{"formula": "β-ferrous sulfate", "measured": "volume 11.81 Å³/atom (293 K, diffraction)", "xc": "rVV10", "atomic volume [Å³ per atom]": 12.1}
{"formula": "Cs3Sb2Br9", "sg": "P-3m1", "measured": "volume 37.80 Å³/atom (diffraction)", "xc": "PBE", "atomic volume [Å³ per atom]": 40.9}
{"formula": "Nd4InSbS9", "sg": "P43212, tetragonal", "measured": "volume 23.53 Å³/atom (293 K, diffraction)", "xc": "optB88-vdW", "atomic volume [Å³ per atom]": 24.2}
{"formula": "KVO3 (potassium metavanadate)", "sg": "Pbcm, orthorhombic", "measured": "volume 15.87 Å³/atom (diffraction)", "xc": "PBEsol", "atomic volume [Å³ per atom]": 15.6}